We ran PBEsol on TiWRuCo₃ [R3m, #160] (remark: doubtful) and found that its largest local spin magnetic moment μ_spin is 0.078 Bohr magnetons.
When palladium silicide [P6₃/mmc, #194] (at 10 GPa) is calculated with PBEsol, the V/N is 13.3 Å³ per atom. In the lab, Pd2Si (P-62m) at ambient pressure shows a volume of 13.94 Å³/atom (diffraction).